Simulation summary

Q: What does AM05+SOC give for NbAu$_2$ in P6/mmm, hexagonal?
A: The volume per atom is 16.6 Å³ per atom.
In the lab, NbAu2 (P6/mmm) shows a volume of 16.89 Å³/atom (diffraction).